Simulation summary

r²SCAN+D3(BJ) predicts that Ti2Ag [I4/mmm] (-1.5% axial strain in the [001] direction) has a cell volume per atom of 16.7 Å³/atom.
DFT-r2SCAN predicts that TaAg [Pm-3m] has a cell volume per atom of 17.6 Å³/atom.
DFT-PBEsol gives ZrRhAl5 [P4/mmm] (-2.4% biaxial strain in the (100) plane) a cell volume per atom of 16.2 Å³/atom.
GFN1-xTB (tight binding) predicts that Ga4AlP2As3 [Imm2] (+2.4% isotropic strain within the (010) plane) has a cell volume per atom of 23.8 Å³/atom.
DFT-r2SCAN predicts that Ti3Pt3Ge2Si [Imm2] (-1.6% isotropic strain within the (001) plane) has a cell volume per atom of 17.1 Å³/atom.
r²SCAN+rVV10 gives YMnC [P42/mmc] (remark: not the ground state) a cell volume per atom of 16.4 Å³/atom.
MACE-MPA-0 (machine-learned potential) predicts that VMoSiGe3 [Cm] has a cell volume per atom of 14.7 Å³/atom.
r²SCAN+D3(BJ) gives ZrS2 [P-6m2] a cell volume per atom of 23.2 Å³/atom.
rev-vdW-DF2 gives Ge2MnTe4 [R-3m] a cell volume per atom of 27.0 Å³/atom.
HSE03 predicts that Au8In3Sn [R3m] has a cell volume per atom of 20.6 Å³/atom.
DFT-r2SCAN gives Pd4Ag5 [C2/m] a cell volume per atom of 16.2 Å³/atom.
DFT-r2SCAN gives Rb4CuAu3O8 [Cm] (at p = 2 GPa) a cell volume per atom of 19.3 Å³/atom.
DFT (LDA) predicts that Si3Ge5 [P-43m] has a cell volume per atom of 21.5 Å³/atom.
BEEF-vdW gives Ti3Co2Cu [P4/mmm] a cell volume per atom of 13.7 Å³/atom.
In experiments on unstrained TiC (Fm-3m), the volume is 10.13 Å³/atom (diffraction). GFN1-xTB (tight binding) predicts that cubic titanium monocarbide (+1% axial strain in the [110] direction) has a cell volume per atom of 9.8 Å³/atom.
Experiment gives GeO2 (P42/mnm) a volume of 9.26 Å³/atom (diffraction). vdW-DF3-opt1 gives pyrite-type germanium oxide a cell volume per atom of 8.6 Å³/atom.